AgAu3Sn (C2/c), (010) surface, 14.8 Å film | HSE06 | density of states within about 0.2 eV of the Fermi level: 0.232 states/eV per atom
LaCo2Ga5 (Immm), (100) facet, 6.0 Å thick | HSE06 | calculated band gap: 0.0 eV
rhombohedral Mn5Al8, palladium atom occupying an aluminum lattice site (next to 9 Al and 3 Mn), substitution level 1/16 | r2SCAN | density of states within about 0.4 eV of the Fermi level: 0.435 states/eV per atom | spin polarisation near the Fermi level: -33.57 % | largest spin moment on one atom: 3.404 μB
RbCo2Se2 (I4/mmm) | r2SCAN | density of states within about 0.2 eV of the Fermi level: 0.489 states/eV per atom | spin polarisation near the Fermi level: 4.31 % | largest spin moment on one atom: 1.830 μB; vs expt.: ordered moment = 0.59 μB (single crystal, for Co, SQUID-VSM magnetisation)
W3MoMn8 (P3m1), neutral W-on-Mn antisite (site 1 of 4), 36-atom cell | PBEsol | density of states within about 0.4 eV of the Fermi level: 1.244 states/eV per atom
MgScInS4 (Imma), Te substituting for S (next to 1 In, 1 Mg and 2 Sc), 1 in 16 | MACE-MPA-0 (machine-learned potential) | substitution energy: 1.3 eV
Sc2N (R-3m) | LDA (remark: doubtful: it includes the strain energy of another functional's geometry) | formation energy: -1.6 eV/atom
CuFeSb, (100) film, about 8 Å thick | PBEsol | density of states within about 0.2 eV of the Fermi level: 0.661 states/eV per atom | spin polarisation near the Fermi level: -21.83 % | largest spin moment on one atom: 2.466 μB